DFT results

## RuB2 (Pmmn), +1% biaxial strain in the (010) plane, other dimensions held
MGGAC results
DOS near EF (about ±0.2 eV): 0.184 states/eV per atom

## BaIrCuZn (R3m)
v2-sregTM results
DOS near EF (about ±0.2 eV): 0.494 states/eV per atom
average band velocity magnitude at EF: 4.542 10⁵ m/s

## PdCuO2 (R-3m)
DFT (r2SCAN) results
DOS near EF (about ±0.2 eV): 0.790 states/eV per atom
average band velocity magnitude at EF: 2.979 10⁵ m/s

## AlCu3 (P4/mmm)
DFT (PBEsol) results
DOS near EF (about ±0.2 eV): 0.303 states/eV per atom
average band velocity magnitude at EF: 9.982 10⁵ m/s
free-carrier plasma energy averaged over all directions: 8.778 eV
ωp (basal plane): 8.818 eV
Drude ħω_p (c-axis component): 8.698 eV
directionally averaged resistivity–mean free path product: 7.084 10⁻¹⁶ Ω m²

## SrPtP2 (P2/m), lattice parameters set to SrPtAs2 values
hybrid DFT (HSE06) results
DOS near EF (about ±0.2 eV): 0.052 states/eV per atom

## LaPd4Zn2 (I4/mmm)
AM05 results
DOS near EF (about ±0.2 eV): 0.395 states/eV per atom

## Cu2VS4 (P-42m), +2.4% equibiaxial strain in (001), other strain components zero
r2SCAN+rVV10 results
DOS near EF (about ±0.2 eV): 0.788 states/eV per atom

## AgAl3 (Pmmn)
DFT (PBEsol) results
DOS near EF (about ±0.2 eV): 0.291 states/eV per atom

## Ta2Nb2CN (Pm), lattice parameters set to Ta2V2CN values
hybrid DFT (HSE06) results
DOS near EF (about ±0.2 eV): 0.281 states/eV per atom

## SrLaRu2Ge2 (P4mm)
LAK results
DOS near EF (about ±0.2 eV): 0.675 states/eV per atom

## CoNi3 (R-3m), under biaxial strain of +2.4% in the (0001) plane
DFT (LDA) results
DOS near EF (about ±0.2 eV): 1.391 states/eV per atom
average band velocity magnitude at EF: 2.618 10⁵ m/s
spin polarisation in the vicinity of the Fermi level: -74.65 %
largest on-site spin moment: 1.646 μB
experimental value: unstrained CoNi3 (alloy, Fm-3m): ordered moment = 1.9 μB (for Co, neutron diffuse scattering)

## HfGaAl2 (I4/mmm)
r2SCAN-L results
DOS near EF (about ±0.2 eV): 0.284 states/eV per atom
average band velocity magnitude at EF: 7.367 10⁵ m/s